DFT results

[hybrid DFT (HSE06)] orthorhombic hafnium zirconium nitride (Hf2ZrN) (Cmmm, orthorhombic): calculated band gap = 0.00 eV
[SCAN+rVV10] skippenite (Bi2Se2Te) (R-3m), -0.75% biaxial strain in the (0001) plane: calculated band gap = 0.73 eV [expt.: unstrained Bi2Se2Te (alloy, R-3m): band gap 0.25 eV (ARPES at 10-80 K)]
[mBEEF] orthorhombic Ge3 Pb1 Si1 (Imm2, orthorhombic): calculated band gap = 0.00 eV
[hybrid DFT (HSE06)] monoclinic Cl2 Fr2 I3 Nb1 Se1 (Cm, monoclinic): calculated band gap = 1.80 eV
[DFT (LDA)] ZnGeO3 (C2/m), on the lattice of ZnSnO3: calculated band gap = 0.67 eV
[hybrid DFT (HSE06)] chalcopyrite AgTlSe2: calculated band gap = 0.00 eV [expt.: AgTlSe2 (phase not stated): band gap 0.72 eV]
[hybrid DFT (HSE06)] Sr2ZnO2Cl2 (C2/m): calculated band gap = 5.41 eV [expt.: Sr2ZnO2Cl2 (I4/mmm): band gap 3.66 eV (powder, 295 K, diffuse reflectance)]
[TM] SnPb2SSe2 (P-3m1): calculated band gap = 0.00 eV
[HISS+SOC] tetragonal intermetallic MgLa2Y (P4mm, tetragonal): calculated band gap = 0.00 eV
[hybrid DFT (HSE06)] trigonal intermetallic Rh2In3 (P-3m1, trigonal), at 4 GPa: calculated band gap = 0.00 eV
[DFT (r2SCAN)] tetragonal lithium barium nitride (Li4BaN2) (I41/amd, tetragonal): calculated band gap = 1.09 eV
[PBEsol+SOC] MgMo2S4 (Fd-3m): calculated band gap = 0.00 eV
[DFT (r2SCAN)] rhombohedral sodium copper antimonide (Na5CuSb2) (R-3m, rhombohedral): calculated band gap = 0.74 eV
[HLE17] trigonal Cs1 I1 O6 Ti1 (P312, trigonal), -1% biaxial strain in the (0001) plane: calculated band gap = 2.34 eV
[GW (G0W0@r²SCAN)] cubic GaP: calculated band gap = 2.27 eV [expt.: band gap 2.2 eV (surface-barrier photoresponse)]
[GW (G0W0@HSE06)] monoclinic Sc2 Se1 Te2 (Cc, monoclinic), +4.5% shear strain between [010] and [001]: calculated band gap = 1.53 eV